GGA-PBE run on Cd2P2O7 (cadmium pyrophosphate) in C2/m finished: V/N = 13.0 Å^3/atom; vs measured: Cd2P2O7 (P-1): volume 12.12 Å³/atom (292 K, diffraction)
GGA-PBEsol run on Fe7Co4Ni3 in P4/mmm, at 4 GPa finished: V/N = 10.8 Å^3/atom
GGA-PBE run on delafossite InCuO2 finished: V/N = 14.3 Å^3/atom; vs measured: volume 13.60 Å³/atom (diffraction)
MACE-MPA-0 (machine-learned potential) run on WMo6C7 in P-6m2, at a pressure of 2 GPa finished: V/N = 10.2 Å^3/atom
GGA-PBEsol run on ordered Mg2Sn0.5Si0.5O4 in F-43m, -2.4% biaxial strain parallel to (001) finished: V/N = 10.2 Å^3/atom
GGA-PBE run on VMn2Al4 in Cmmm finished: V/N = 14.4 Å^3/atom
GGA-PBE run on SrMg2Sb2 in P-3m1 finished: V/N = 30.8 Å^3/atom; vs measured: volume 29.96 Å³/atom (diffraction)
PET-OMat-S+D3(BJ) (machine-learned potential) run on Zr4Ru2N in Fd-3m, at 8 GPa finished: V/N = 15.8 Å^3/atom
GGA-PBE run on In3GaP3As in Imm2, Imm2 order with 50% unlike pairs finished: V/N = 25.7 Å^3/atom
GFN1-xTB (tight binding) run on β-silicon nitride, -0.5% biaxial strain parallel to (0001) finished: V/N = 11.2 Å^3/atom; vs measured: unstrained Si3N4 (P63/m): volume 10.39 Å³/atom (150 K, diffraction)
GGA-PBE run on ordered PbZr0.5Ti0.5O3 in P4mm, uniaxially strained by -1% along [110] finished: V/N = 14.4 Å^3/atom
r²SCAN run on Li2PdIn in F-43m finished: V/N = 16.1 Å^3/atom
revTPSS run on rock-salt ZrN in Fm-3m finished: V/N = 12.0 Å^3/atom; vs measured: volume 11.99 Å³/atom (diffraction)
MACE-MPA-0 (machine-learned potential) run on W2VCrN4 in Pmm2, +2% uniaxial strain along [100] finished: V/N = 9.4 Å^3/atom
PET-MAD-S 1.6 (machine-learned potential) run on CuZr in Pm-3m finished: V/N = 17.2 Å^3/atom
PET-OMat-S (machine-learned potential) run on HfMn6Sn6 in P6/mmm, +0.75% biaxial strain parallel to (0001) finished: V/N = 17.8 Å^3/atom
r²SCAN run on Pd3Cu3Sn2 in R-3m, at 8 GPa finished: V/N = 14.4 Å^3/atom
PET-OMat-S (machine-learned potential) run on Ti3CN2 in C2/m, -3% biaxial strain parallel to (001) finished: V/N = 9.4 Å^3/atom
rev-vdW-DF2 run on PtMoS4 in P2/m finished: V/N = 18.6 Å^3/atom
PBEsol+D3(BJ) run on 1T-SnSSe, -0.5% biaxial strain parallel to (0001) finished: V/N = 22.3 Å^3/atom
GFN1-xTB (tight binding) run on wurtzite boron arsenide, +2.4% biaxial strain parallel to (0001) finished: V/N = 13.6 Å^3/atom; vs measured: unstrained BAs (F-43m): volume 13.63 Å³/atom (diffraction)
LDA+U run on AgSbTi2O6 in R3, -1.5% biaxial strain parallel to (0001) (remark: doubtful: it relaxed to a cell whose proportions differ from the given one's by over 8%) finished: V/N = 12.3 Å^3/atom
LDA run on WTi3O8 in C2/m, +2% biaxial strain parallel to (001) (remark: doubtful) finished: V/N = 10.5 Å^3/atom
LDA run on InBN2 in P-6m2 finished: V/N = 13.7 Å^3/atom